| formula | space group | observed | theory | atomic volume [Å^3/atom] |
|---|---|---|---|---|
| monoclinic Ca2V(HPO4)2(PO4)·H2O | C2/c, No. 15 | volume = 10.66 Å³/atom (296 K, diffraction) | r2SCAN+U | 10.6 |
| rhombohedral Sc4Hf3ZrN8 (scandium hafnium zirconium nitride) | R-3m, No. 166 | - | DFT-r2SCAN | 11.5 |